DFT results

HSE06 hybrid DFT predicts that calcite LuBO3 (R-3c) has a computed direct band gap of 7.28 eV, a ρ of 6.83 g/cm³ and an E<sub>compound</sub> − E<sub>competing</sub> phases of 18 meV per atom. In the lab, LuBO3 (phase not stated) shows a density of 6.9 g/cm³.

HSE06 hybrid DFT predicts that BiO<sub>2</sub> (bismuth tetroxide) (#15) has a computed direct band gap of 2.42 eV. As measured, it has an optical gap of 2.0 eV (at an unstated temperature).

HSE06 hybrid DFT predicts that Ga<sub>2</sub>Cs<sub>2</sub>As<sub>2</sub>O (#12) has a computed direct band gap of 1.80 eV and a bandgap calculated with spin–orbit coupling (SOC) of 1.65 eV.

HSE06 hybrid DFT gives LaSeF (lanthanum fluoride selenide) (#194) a computed direct band gap of 2.62 eV. Experimentally, LaSeF (P63/mmc) has a band gap of 2.81 eV (powder, diffuse reflectance).